First-principles data

Formula & Space group & System & experiment & Method & Remark & Result \\
\hline
trigonal Sn3N4 & P31c, no. 159 & - & Sn3N4 (Fd-3m): band gap = 1.6 eV (powder, soft X-ray absorption and emission spectroscopy) & PBE+D3(BJ) & - & computed min. direct gap 0.187 eV \\
hexagonal close-packed Zn & - & - & plasma energy = 10 eV & LDA (VWN) & - & electronic density of states near the Fermi level (within about 0.2 eV) 0.185 states/eV per atom; Fermi velocity averaged over the Fermi surface 14.07 10⁵ m/s; free-carrier plasma energy averaged over all directions 9.216 eV; in-plane Drude plasma frequency 8.493 eV; ħω_p,c 10.52 eV; (ρλ)_avg over directions 9.152 10⁻¹⁶ Ω m² \\
WMoS6 & P4/mmm & - & - & r2SCAN & doubtful & electronic density of states near the Fermi level (within about 0.2 eV) 0.599 states/eV per atom \\
YSc5N6 & P2/m & - & - & PBE & - & computed band gap 0.00 eV \\
Heusler Co2FeSi & - & - & saturation moment per atom = 1.5 μB (Heusler L2_1, low temperature magnetometry) & TPSS & - & magnetic moment per atom 1.40 μB/atom \\
cubic Na2TaNbO6 & Fm-3m, no. 225 & P = 12 GPa & - & WC & - & computed band gap 2.05 eV \\
SiPH6F & - & sheet & - & r2SCAN & - & conduction-band effective mass 0.49 m0 \\
orthorhombic CdZnSnO4 & Imma, no. 74 & - & - & PBE & doubtful: it includes the strain energy of another functional's geometry & ΔH_f -1.28 eV/atom \\
rhombohedral In2PAs & R3m, no. 160 & (0001)-plane biaxial strain: +1.2% & - & GFN1-xTB (tight binding) & - & volume per atom 27.6 A^3/atom \\
trigonal ZnSiN2 & P3m1, no. 156 & under uniaxial strain of -1% in the [0001] direction & - & GW (G₀W₀@PBE) & - & computed band gap 1.78 eV \\
tetragonal CdSnO2 & P4/nmm, no. 129 & - & - & rev-vdW-DF2 & - & conduction-band effective mass 0.55 m0 \\
WSeTe & - & two-dimensional crystal, ε_biax = -0.5% in plane & - & LDA & - & computed min. direct gap 1.613 eV \\
monoclinic CSi3 & Pm, no. 6 & - & - & PBEsol & - & lattice parameter a 6.111 angstrom; lattice parameter b 3.316 angstrom; cell length c 8.684 angstrom; mass per unit volume 2.725 g/cm3; average distance from each atom to its closest neighbor 1.952 angstrom; conventional unit-cell parameter β 90.73 ° \\
trigonal In3B3N5As & P3m1, no. 156 & - & - & rev-vdW-DF2 & - & ΔH_f 0.00 eV/atom \\
orthorhombic RbTiSSe & Pmm2, no. 25 & - & - & LDA & - & electronic density of states near the Fermi level (within about 0.2 eV) 0.788 states/eV per atom; Fermi velocity averaged over the Fermi surface 1.355 10⁵ m/s; spin polarization near the Fermi level 59.01 %; maximum site-projected spin moment 0.725 μB \\
orthorhombic BaPbZr2O6 & Pmm2, no. 25 & under uniaxial strain of -1.6% in the [001] direction & - & PBE0@PBE & - & computed min. direct gap 5.560 eV \\